Simulation summary

We ran DFT-PBEsol on Au1 In3 (#225) and found that its formation energy per atom is 0.01 eV/atom. We ran DFT-PBE on Ge1 S1 Se1 Sn1 (#25) and found that its calculated energy gap is 0.00 eV. When zirconium cobalt hydride (#63) is calculated with DFT-PBEsol, the net magnetization is 0.11 μB/atom. When ordered Sn₀.₂Si₀.₈C (#156) (uniaxially strained by -1% along [0001]) is calculated with DFT-PBEsol, the unit-cell parameter a is 3.179 Å, the cell length c is 12.94 Å, the D_calc is 4.270 g/cm^3, the average nearest-neighbor distance is 1.893 Å, the min. C–1NN distance is 1.835 Å and the distance from C to its farthest first-shell neighbor is 2.045 Å. We ran r²SCAN+D3(BJ) on Pt1 Se4 Ta1 (#10) and found that its calculated energy gap is 0.00 eV. When Ca1 Cd4 Sb4 Zr1 (#10) ((001) biaxial strain, ε = -1%) is calculated with PET-OMAD-S (machine-learned potential) (remark: doubtful: it relaxed to a cell whose proportions differ from the given one's by over 8%), the strain energy E_s is 0.655 meV/atom and the average in-plane stress (tensile positive) is -0.427 GPa. When face-centered cubic copper is calculated with WC, the bulk modulus K is 179 GPa. Measurements on it find a bulk modulus of 137.8 GPa. We ran HSE06@PBE on a sheet of MgSn2O3 (+4% uniaxial strain along a shortest lattice vector, other dimensions held) and found that its E_vac − E_VBM is 5.51 eV. When silica (#9) (uniaxially strained by -3.6% along [010]) is calculated with TPSS, the calculated smallest valence-to-conduction band gap at the same k-point is 6.316 eV. When unstrained SiO2 (P42/mnm) is measured, the optical gap is 8.75 eV (single crystal, 290 K, optical absorption threshold). When spinel zinc chromite (ε_biax = +2.4% in the (001) plane, all other strains zero) is calculated with r²SCANh (remark: not the ground state), the maximum local spin moment is 2.486 Bohr magnetons. When In2GaPSb2 (I-4m2) (+2% uniaxial strain along [001], other dimensions held) is calculated with DFT-PBEsol, the strain energy E_s is 2.789 meV/atom and the uniaxial stress (+ tensile, − compressive) is 1.512 GPa. When lithium iodide (#225) is calculated with DFT-PBEsol, the mean atomic volume is 25.7 A^3/atom. Experiment gives it a volume of 27.00 Å³/atom (diffraction). We ran DFT-HSE06 on Fe2 O6 Sn1 Sr1 (#123) and found that its net magnetization is 0.82 μB/atom. When Al2 In1 N4 Sc1 (#39) is calculated with DFT-PBEsol, the formation energy per atom is -1.15 eV/atom. We ran EAM (force field) on MgAg3 (Pm-3m) (on the lattice of MgPd3) and found that its longitudinal acoustic velocity (polycrystalline average) is 5.038 km s⁻¹, its polycrystalline transverse sound velocity is 2.415 km s⁻¹ and its Debye temperature from elastic wave velocities is 320.8 K. When WPtS2Se2 (C2/m) (at 3 GPa) is calculated with r²SCAN+rVV10, the mean atomic volume is 19.3 A^3/atom. We ran DFT-r2SCAN on Cu1 Ni1 Ti2 (#11) (uniaxially strained by +1.5% along [001]) and found that its density of states N(E) averaged over approximately E_F ± 0.2 eV is 0.621 states/eV per atom. We ran HSE06@PBE on As6 Ca5 Ga2 (#55) (P = 1 GPa) and found that its calculated energy gap is 0.74 eV. We ran PBE+U on Ca2 Cr1 O5 Sb1 (#46) and found that its unit-cell parameter a is 16.72 Å, its b is 5.482 Å and its cell length c is 5.404 Å. When Ir9Co2Zn6B5 (Pmm2) is calculated with DFT-PBE, the formation energy per atom is -0.21 eV/atom. We ran MACE-MPA-0 (machine-learned potential) on Ge6 Mn3 Nb3 Y1 (#183) (remark: without LO-TO splitting) and found that its ω_max(Γ) is 299 cm-1. We ran DFT-PBEsol on Al1 Ga1 O6 Zn3 (#160) (uniaxially strained by -3% along [0001]) and found that its conduction-band effective mass is 0.23 mₑ. When Ge1 Mg2 O6 Sn1 (#9) ((100) biaxial strain, ε = +1.5%) is calculated with DFT-r2SCAN, the mean atomic volume is 13.0 A^3/atom. When SnGe2N4 (Imma) (+1% biaxial strain in the (001) plane) is calculated with DFT-PBEsol, the unit-cell parameter a is 6.070 Å, the b is 6.111 Å, the cell length c is 8.433 Å, the D_calc is 6.795 g/cm^3, the average nearest-neighbor distance is 1.967 Å and the min. N–1NN distance is 1.897 Å. We ran DFT-PBEsol on Pb2HfSnO6 (P4/mmm) (on the lattice of Pb2TiSnO6) and found that its hole effective mass m_h* harmonically averaged over directions is 0.453 mₑ. We ran DFT-HSE06 on an ultrathin sheet of chromium(III) chloride (both in-plane lattice constants changed by -1.5%) and found that its E_vac − E_VBM is 8.17 eV. When C3 Si2 Ta1 (#156) is calculated with TPSS, the formation energy per atom is -0.07 eV/atom. We ran PBE+D3(BJ) on AlB5As6 (Amm2) and found that its mean atomic volume is 18.6 A^3/atom. When Al2 As1 In2 P3 (#160) is calculated with LAK, the hole effective mass m_h* harmonically averaged over directions is 0.290 mₑ. We ran PBE0@PBE on Bi1 Sb1 Se1 Te2 (#160) ((0001) biaxial strain, ε = +2.4%) (remark: doubtful: the step to a band edge, which was taken from another method's bands, may not hold here) and found that its calculated smallest valence-to-conduction band gap at the same k-point is 0.288 eV. We ran PET-OMat-S (machine-learned potential) on Hf2 N3 Ti1 (#10) and found that its formation energy per atom is -1.79 eV/atom. We ran DFT-PBEsol on Ge1 O3 Zn2 (#156) and found that its formation energy per atom is -1.18 eV/atom.